First-principles data

rhombohedral In$_{2}$SeS [R3m], isolated sheet, 4-layer stack by HSE06@PBE => computed E$_{g}$^dir 1.317 eV
rutile HfO2 [P42/mnm], (001) surface, 4.8 Å film by DFT (PBEsol) => computed E$_{g}$^dir 2.543 eV [experiment: bulk HfO2 (phase not stated): smallest direct gap = 5.9 eV]
zinc-blende InSb (110) surface [F$\bar{4}$3m], 11.7 Å thick by PBE+D3 => computed E$_{g}$^dir 0.606 eV [experiment: bulk InSb (cubic, F-43m): band gap = 0.18 eV (300 K)]
monoclinic AlGaNP (010) surface [Cm], 8.7 Å thick by HSE06@PBE => computed E$_{g}$^dir 1.656 eV
AlGa$_{2}$AsSb$_{2}$, thin film exposing the (010) face, thickness ≈ 9 Å, indexed as {100} in the underlying tetragonal cell, P substituted for the outermost As by TPSS => computed E$_{g}$^dir 0.774 eV
Ta2O5 [Pmmn] by DFT (r2SCAN) => computed E$_{g}$^dir 3.409 eV [experiment: Ta2O5 (Amm2): band gap = 4.0 eV (powder, diffuse reflectance)]
hexagonal La$_{2}$O$_{2}$S by PBE+D3(BJ) => computed E$_{g}$^dir 3.284 eV
zinc-blende SiGe (110) surface, hydrogen-terminated film, 9.9 Å thick by hybrid DFT (HSE06) => computed E$_{g}$^dir 1.822 eV
cubic GaAs by HSE06@PBE => computed E$_{g}$^dir 0.866 eV [experiment: band gap = 1.42 eV (300 K, bulk)]
Hf2N2O [C2/c] by LAK => computed E$_{g}$^dir 2.800 eV
rock-salt MgS [Fm-3m] by HSE06@PBE => computed E$_{g}$^dir 4.740 eV
w-BN (11$\bar{2}$0) surface [P6$_{3}$mc], 5.1 Å thick by HSE06@PBE => computed E$_{g}$^dir 5.442 eV [experiment: BN (hexagonal (layered), P63/mmc): smallest direct gap = 6.42 eV (film, 300 K, photocurrent excitation spectroscopy)]
monoclinic NbTaO$_{5}$ (010) surface [P2$_{1}$/m], 3.8 Å thick by HSE06@PBE => computed E$_{g}$^dir 4.811 eV
In2AlPSb2 [Imm2], (010) surface, 4.4 Å film by hybrid DFT (HSE06) => computed E$_{g}$^dir 1.294 eV
rhombohedral AgSbTe$_{2}$ (11$\bar{2}$0) surface, 8.7 Å thick by DFT (PBE) => computed E$_{g}$^dir 0.548 eV
wurtzite CdTe [P63mc], (10-10) surface, 12.1 Å film by GLLB-SC => computed E$_{g}$^dir 2.116 eV [experiment: CdTe (P63mc): band gap = 1.47 eV (film, UV-Vis absorption)]